Computed values

| compound | space group | observed | method | remark | result |
|---|---|---|---|---|---|
| KLiTa2O6 | Amm2 | - | DFT (PBE) | - | volume 13 Å³/atom |
| ZrSiO4 | Cmmm | ZrSiO4 (phase not stated): static permittivity 12.6 (at 1 MHz) | DFT (PBEsol) | - | static k value 28 |
| SnOS | P4/nmm | SnOS (phase not stated): density 5.31 g/cm³ (experimental, not X-ray) | DFT (PBE) | - | ρ_calc 5.478 g/cm3; mean nearest-neighbour distance 2.412 Å; length of lattice vector a 3.572 Å; average nearest-neighbor distance at the 4-coordinate Sn site 2.190 Å |
| Sn2NF4I | Pmmm | - | DFT (PBE) | - | volume 24 Å³/atom |
| tetragonal PdCoMn | I4mm, tetragonal | - | PET-OMat-S (machine-learned potential) | - | shear modulus (VRH average) 54.83 GPa; aggregate Young's modulus Y (VRH) 145.9 GPa; VRH Poisson's ratio 0.330; aggregate compressional wave velocity V_P 4.877 km/s; shear sound speed (polycrystalline) 2.456 km/s; Debye temperature (elastic) 345.1 K |
| CsTiSSe | Pmm2 | - | DFT (PBEsol) | - | mean density of states in a window of roughly ±0.2 eV centred on E_F 0.715 states/eV per atom; average Fermi velocity 1.361 10⁵ m/s; spin polarization ratio near the Fermi energy 76.08 %; largest local spin magnetic moment μ_spin 0.672 Bohr magnetons |
| tetragonal NbLaO4 | I4_1/a, tetragonal | NbLaO4 (monoclinic fergusonite, C2/c): band gap 4.35 eV (powder, UV-vis diffuse reflectance) | HSE06@PBE | - | calculated energy gap 6.2 eV |
| InGaSe2 | R3m | - | PBEsol+D3(BJ) | without LO-TO splitting | maximum zone-center phonon frequency (no LO-TO splitting) 276 cm^-1 |